Simulation summary

We ran r2SCAN+rVV10 on CdAt2 [R-3m] and found that its density ρ is 7.619 g/cm³, its average nearest-neighbor distance ⟨dNN⟩ is 3.085 Å, its cell length a is 4.353 Å, its length of lattice vector c is 42.42 Å and its ⟨dNN⟩ (Cd site, 6-fold coordination) is 3.085 Å.
When cubic As1 Mg1 Ni1 [F-43m] is calculated with PET-OMat-S (machine-learned potential), the cell volume per atom is 16 Å3/atom.
We ran MS-B86bl on L12 TiIr3 (P = 8 GPa) and found that its cell volume per atom is 14 Å3/atom. In the lab, TiIr3 (Pm-3m) at ambient pressure shows a volume of 14.36 Å³/atom (diffraction).
When trigonal Re1 Se2 Te4 Ti2 [P3m1] is calculated with rVV10, the net magnetization is 0.1 μB/atom.